Computed values

crystal	space group	case	functional	remark	result	measured
NbWRu₆Si₄	I4/mmm, #139	uniaxial strain ε = -0.5% along [001]	PBEsol	-	computed electronic band gap 0.00 eV	-
CaZn<sub>2</sub>Ge<sub>2</sub>	C2/m	-	PBEsol	doubtful	Drude ħω_p (rms average over x, y and z) 2.298 eV	-
AlHf<sub>4</sub>N<sub>4</sub>	I4/m	under an applied pressure of 8 GPa	HSE06	-	density of states N(E) averaged over approximately E<sub>F</sub> ± 0.2 eV 0.330 states/eV per atom	-
NaLiV2S4	P-3m1	on the lattice of NaLiTa2S4	r2SCAN	-	lowest zone-center optical phonon frequency (negative if imaginary) 56.62 cm⁻¹	-
CuAl<sub>3</sub>P<sub>2</sub>Se<sub>2</sub>	P-4m2	-	LDA	without LO-TO splitting	highest optical phonon frequency at Γ 452 cm⁻¹	-
Zr<sub>4</sub>AlAsN<sub>2</sub>	P-6m2	at the lattice parameters of Ti<sub>4</sub>AlAsN<sub>2</sub>	HSE06	-	density of states N(E) averaged over approximately E<sub>F</sub> ± 0.2 eV 0.248 states/eV per atom	-
CuGa3As2Te2	P-4m2	+0.5% biaxial strain in the (110) plane	r2SCAN	without LO-TO splitting	highest optical phonon frequency at Γ 257 cm⁻¹	-
Hf<sub>3</sub>ZrCN<sub>2</sub>	I4mm	-	HSE06	-	density of states N(E) averaged over approximately E<sub>F</sub> ± 0.2 eV 0.381 states/eV per atom	-
Ti<sub>5</sub>Sn	Cmmm	-	PBEsol+DMFT	-	computed electronic band gap 0.00 eV	-
ordered Ga<sub>0.625</sub>Al<sub>0.375</sub>P	P3m1	-	r2SCAN	-	hole conductivity effective mass (directional harmonic mean) 0.336 m_0	-
Li2GeSe3	Imm2	+1% biaxial strain in the (001) plane	HSE06	-	lowest zone-center optical phonon frequency (negative if imaginary) 55.44 cm⁻¹	-
ZnIn<sub>2</sub>SnO<sub>6</sub>	R3	uniaxial [0001] strain of +2.4%	r2SCAN	-	average transverse strain -0.546 %	-
MnGa	P2<sub>1</sub>3	under an applied pressure of 10 GPa	PBEsol	-	density of states N(E) averaged over approximately E<sub>F</sub> ± 0.2 eV 0.806 states/eV per atom; spin polarisation near the Fermi level -15.96 %; highest spin magnetic moment among all atomic sites 1.723 Bohr magnetons	-
SrMgCuSi<sub>2</sub>	I-4m2	-	r2SCAN	-	D<sub>calc</sub> 3.915 g/cm³; average nearest-neighbour interatomic distance 2.648 Å; unit cell dimension a 4.284 Å; c-axis lattice parameter 10.71 Å; average distance from the Cu site to its 4 nearest neighbors 2.606 Å	-
La<sub>6</sub>InAgZn<sub>4</sub>	I4/mmm	uniaxial [001] strain of -1.2%	HSE06	-	density of states N(E) averaged over approximately E<sub>F</sub> ± 0.4 eV 0.807 states/eV per atom	-
WRh<sub>4</sub>	I4/mmm	-	PBEsol	-	density of states N(E) averaged over approximately E<sub>F</sub> ± 0.2 eV 1.096 states/eV per atom; VRH shear modulus G 155.1 GPa; polycrystalline Young's modulus (Hill) 395.4 GPa; stiffness matrix element C11 537.6 GPa; stiffness matrix element C12 129.9 GPa; stiffness matrix element C13 205.8 GPa	-
ordered In<sub>0.25</sub>Ga<sub>0.75</sub>Y	P4/mmm	-	PBEsol	-	bulk modulus B 69 GPa	-
InGa2N2As	P3m1	+3.6% biaxial strain in the (10-10) plane	HSE06	-	density of states N(E) averaged over approximately E<sub>F</sub> ± 0.2 eV 0.067 states/eV per atom; energy relative to the unstrained structure 26.04 meV atom⁻¹; mean in-plane stress σ<sub>∥</sub> (positive = tensile) 7.149 GPa	-
Sr<sub>2</sub>CuO<sub>3</sub>	Immm	+2.4% biaxial strain parallel to (001)	optB88-vdW	-	mean atomic volume 15.3 A^3/atom	unstrained Sr2CuO3 (Immm): volume = 14.54 Å³/atom (diffraction)
ordered W<sub>0.5</sub>Mo<sub>2.5</sub>Al	P-4m2	-	PBEsol	-	mean atomic volume 14.9 A^3/atom	-
Cu<sub>2</sub>ZnSiS<sub>2</sub>Te<sub>2</sub>	C2	-	vdW-DF-cx	-	ΔH<sub>f</sub> -0.28 eV per atom	-
Ga<sub>2</sub>Al<sub>2</sub>N<sub>3</sub>P	Cmm2	-	HSE06	-	computed lowest direct bandgap 0.905 eV	-
body-centered cubic Mo	-	+0.8% biaxial strain parallel to (111)	EAM (force field)	-	energy relative to the unstrained structure 2.677 meV atom⁻¹; mean in-plane stress σ<sub>∥</sub> (positive = tensile) 3.415 GPa	-
WRu<sub>2</sub>Cu	Ama2	-	MACE-MPA-0 (machine-learned potential)	-	mean atomic volume 13.9 A^3/atom	-